Calculated properties

formula & space group & functional & result & measured \\
\hline
L12 ThRh3 & - & r²SCAN & lattice constant a 4.103 Å & a = 4.11 Å (AuCu3 type, polycrystal, 298 K, about 2% off stoichiometry, Rh-poor, X-ray powder diffraction) \\
monoclinic CuP2 & P2_1/c, #14 & AM05 & lattice constant a 5.741 Å; lattice constant b 4.758 Å; lattice constant c 7.429 Å; cell angle β 112.83 degrees & a = 5.8, b = 4.806, c = 7.526 Å (X-ray diffraction, on the paper's own axes) \\
tetragonal Sm2Ti2O5S2 & I4/mmm, #139 & vdW-DF3-opt2 & lattice constant a 3.813 Å; lattice constant c 23.032 Å & a = 3.819, c = 22.964 Å (diffraction) \\
pyrophanite (MnTiO3) & - & vdW-DF-cx & lattice constant a 5.094 Å; lattice constant c 14.118 Å & a = 5.155, c = 14.18 Å (pyrophanite, ilmenite type, 298 K, X-ray diffraction) \\
hcp Mg & P63/mmc & optB86b-vdW & lattice constant a 3.174 Å; lattice constant c 5.212 Å & a = 3.209, c = 5.211 Å (hcp) \\
orthorhombic CsSmGeSe4 & P2_12_12_1, #19 & vdW-DF2 & lattice constant a 7.023 Å; lattice constant b 7.351 Å; lattice constant c 18.863 Å & a = 6.707, b = 7.067, c = 18.334 Å (298 K, diffraction, on the paper's own axes) \\
cubic Cs2NaBiCl6 & Fm-3m, #225 & PBE0 & lattice constant a 10.974 Å & a = 10.843 Å (298 K, diffraction) \\
γ-TiAl & P4/mmm & r²SCAN+D4 & lattice constant a 2.804 Å; lattice constant c 4.060 Å & TiAl (tetragonal P4/mmm): a = 2.826, c = 4.074 Å (phase in multiphase Dy-doped Ti-Al alloy, XRD Rietveld refinement) \\
Ba2YCu4O8 (Y124) & - & HSEsol & lattice constant a 3.814 Å; lattice constant b 27.086 Å; lattice constant c 3.823 Å & a = 3.869 Å (powder XRD, on the paper's own axes) \\
orthorhombic CeNiC2 & Amm2, #38 & OFR2 & lattice constant a 3.802 Å; lattice constant b 4.508 Å; lattice constant c 5.951 Å & a = 3.874, b = 4.546, c = 6.159 Å (orthorhombic Amm2, 293 K, single crystal XRD, on the paper's own axes) \\
cubic LaIn3 & Pm-3m, #221 & vdW-DF-cx & lattice constant a 4.715 Å & a = 4.739 Å \\
RbTbSe2 & R-3m & PBE+D3 & lattice constant a 4.195 Å; lattice constant c 23.687 Å & a = 4.22, c = 23.631 Å (153 K, X-ray diffraction) \\
Nb2SnC MAX phase & - & optB86b-vdW & lattice constant a 3.255 Å; lattice constant c 13.784 Å & a = 3.227, c = 13.874 Å (synchrotron powder X-ray diffraction) \\
AlB2-type MgB2 & P6/mmm, #191 & r²SCAN0 & lattice constant a 3.070 Å; lattice constant c 3.485 Å & a = 3.083, c = 3.521 Å (AlB2 type) \\
tetragonal Zn3As2 & P4_2/nmc, #137 & HSE06+D3 & lattice constant a 8.240 Å; lattice constant c 11.584 Å & a = 8.316, c = 11.76 Å (Zn3P2 type) \\
cubic Cs2AgInCl6 & - & BEEF-vdW & lattice constant a 10.808 Å & a = 10.47 Å (cubic double perovskite (elpasolite), 300 K, powder XRD) \\